{"formula": "monoclinic Sn₅Se₃Te₂", "sg": "No. 12", "xc": "r2SCAN", "volume [Å³/atom]": 29.2}
{"formula": "tetragonal Ti₄Ni₄In₂BiSb", "sg": "No. 82", "xc": "PET-OMat-S+D3(BJ) (machine-learned potential)", "volume [Å³/atom]": 17.1}
{"formula": "HfTa3Nb2C3", "sg": "P3m1", "xc": "r2SCAN", "volume [Å³/atom]": 14.3}
{"formula": "orthorhombic gallium aluminum antimonide (Ga₃AlSb₄)", "sg": "No. 25", "xc": "r2SCAN", "volume [Å³/atom]": 29.0}
{"formula": "rhombohedral InGaPSb", "sg": "No. 160", "xc": "HISS", "volume [Å³/atom]": 26.8}
{"formula": "cubic perovskite rubidium tantalate", "measured": "RbTaO3 (C2/m): volume 16.53 Å³/atom (diffraction)", "xc": "r2SCAN+D3(BJ)", "volume [Å³/atom]": 13.0}
{"formula": "V2CuSi", "sg": "P4/mmm", "xc": "r2SCAN", "volume [Å³/atom]": 12.4}
{"formula": "tetragonal copper iron antimonide (CuFeSb)", "sg": "No. 129", "xc": "r2SCAN+rVV10", "volume [Å³/atom]": 15.7}
{"formula": "Zr6Al2GaC3", "sg": "C2/m", "case": "-3% biaxial strain in the (001) plane", "xc": "r2SCAN", "volume [Å³/atom]": 16.5}
{"formula": "rhombohedral sodium tin phosphide (NaSnP)", "sg": "No. 160", "xc": "MACE-MPA-0 (machine-learned potential)", "volume [Å³/atom]": 25.6}
{"formula": "3C-aluminum nitride", "case": "at p = 1.5 GPa", "measured": "AlN (P63mc) at ambient pressure: volume 10.43 Å³/atom (diffraction)", "xc": "LDA", "volume [Å³/atom]": 10.2}
{"formula": "hexagonal calcium platinum arsenide (CaPtAs)", "sg": "No. 187", "xc": "rSCAN", "volume [Å³/atom]": 21.4}